{"compound": "Ga2AlSbAs2", "space_group": "Pm", "method": "PBE", "formation energy per atom [eV per atom]": -0.30}
{"compound": "Co9Cu5", "space_group": "P3m1, #156", "system": "-1.6% biaxial strain in the (0001) plane", "method": "PBEsol", "(0001) out-of-plane strain [%]": 1.033}
{"compound": "SiGe", "space_group": "R3m, #160", "system": "+1% biaxial strain in the (0001) plane", "method": "PBE", "remark": "without LO-TO splitting", "top zone-centre optical mode [cm⁻¹]": 438, "experimental value": "Si0.5Ge0.5 (diamond-type random alloy, Fd-3m): highest zone-centre phonon = 490 cm⁻¹ (film, 300 K, Raman scattering)"}
{"compound": "WGeSi", "space_group": "Pm, #6", "system": "-2% biaxial strain in the (001) plane", "method": "PBE", "d_max from Ge to its first coordination shell [Å]": 2.765, "(001) out-of-plane strain [%]": 0.827}
{"compound": "PbGe2SiO8", "space_group": "Cmm2, #35", "method": "PET-OMAD-S (machine-learned potential)", "G_VRH [GPa]": 105.1, "Hill Young's modulus E_H [GPa]": 270.4}
{"compound": "Rb3NbO8", "space_group": "I-42m", "method": "r²SCAN", "static dielectric constant κ": 8.2}
{"compound": "orthorhombic ZnCl2", "method": "HSE06@PBE", "computed E_g^dir [eV]": 5.433}
{"compound": "rhombohedral Sb", "system": "+0.5% uniaxial strain along [11-20]", "method": "PBE", "remark": "without LO-TO splitting", "top zone-centre optical mode [cm⁻¹]": 145, "experimental value": "unstrained Sb (R-3m): highest zone-centre phonon = 150.8 cm⁻¹ (single crystal, 290 K, femtosecond pump-probe reflectivity)"}